CaPb2SnTe4 [P4/mmm] | evGW0@PBEsol | theoretical smallest direct gap 0.818 eV
Sc2O3 [Immm], on the lattice of Ti2O3 | optB86b-vdW+U | theoretical smallest direct gap 3.115 eV [lab value: unstrained Sc2O3 (Ia-3): band gap = 6.3 eV]